compound & symmetry & case & functional & remark & result & experiment \\
\hline
HfSSe & - & ultrathin sheet & HSE06 & - & IP 6.37 eV & - \\
MoTiWS$_{6}$ & Cm & ultrathin sheet, 1L & optB88-vdW & - & IP 6.33 eV & - \\
TiS$_{2}$ & P$\bar{3}$m1 & ultrathin sheet, 5-layer & LDA & - & E$_{vac}$ − E$_{F}$ 5.91 eV & - \\
SnHf$_{2}$S$_{6}$ & C2/m & - & PET-OMAD-S+D3(BJ) (machine-learned potential) & - & shear modulus (VRH average) 29.02 GPa; E$_{VRH}$ 71.84 GPa; ν$_{VRH}$ 0.238 & - \\
InSc$_{5}$N$_{6}$ & C2/m & (100) surface plane, thickness t = 4.8 Å & SevenNet-0 (machine-learned potential) & - & specific surface energy 2.59 J m-2 & - \\
GaZnNi$_{2}$ & P4/mmm & (110) surface plane, thickness t = 4.0 Å & r²SCAN & doubtful: it includes the strain energy of another functional's geometry & specific surface energy 1.49 J m-2 & - \\
CuBiSeO & P4/nmm & (100) surface plane, thickness t = 3.9 Å & r²SCAN & - & calculated band gap E$_{g}$ 0.59 eV & bulk CuBiSeO (ZrCuSiAs type, P4/nmm): band gap 0.8 eV \\
chalcopyrite AlCuSe$_{2}$ & I$\bar{4}$2d & (110) surface plane, thickness t = 3.9 Å & HSE03 & - & calculated smallest direct gap 3.255 eV & bulk AlCuSe2 (I-42d): band gap 2.61 eV (diffuse reflectance) \\
β-Ga$_{2}$O$_{3}$ & - & (100) surface plane, thickness t = 6.0 Å & HSE06@PBE & - & IP 8.40 eV & - \\
CuPt-ordered In$_{2}$PAs & - & Si on the In site (next to 3 As and 1 P), 1/14 substitution & r²SCAN & - & a-axis lattice constant 4.218 angstrom; c lattice constant 20.84 angstrom; average nearest-neighbor distance at the 4-coordinate dopant site 2.370 angstrom; volume change per atom -1.075 % & - \\
L12 AgAu$_{3}$ & Pm$\bar{3}$m & - & r²SCAN & - & formation energy -0.06 eV atom⁻¹ & - \\
fcc Cu & - & - & PBEsol & - & a-axis lattice constant 3.558 angstrom & a = 3.615 Å (polycrystal, electropolished, commercial-purity copper M1, X-ray diffraction) \\
GaInNAs & P3m1 & neutral In antisite on the Ga site (next to 1 N), supercell size: 32 atoms, reference: pure elements & PBE+D3(BJ) & doubtful: it includes the strain energy of another functional's geometry & defect formation enthalpy ΔH$_{f}$ 1.23 eV & - \\
SnPb2Se2Te & Immm & (100) surface, 4.3 Å film & PBEsol & - & IP 4.13 eV & - \\
SiGeO4 & P-421m & (100) surface, 8.7 Å film & HSE06@PBE & - & calculated band gap E$_{g}$ 4.60 eV & - \\
corundum-type In$_{2}$O$_{3}$ & R$\bar{3}$c & (0001) surface plane, thickness t = 7.4 Å & PBE & - & IP 6.59 eV & In2O3 (Ia-3): ionisation energy 8.15 eV \\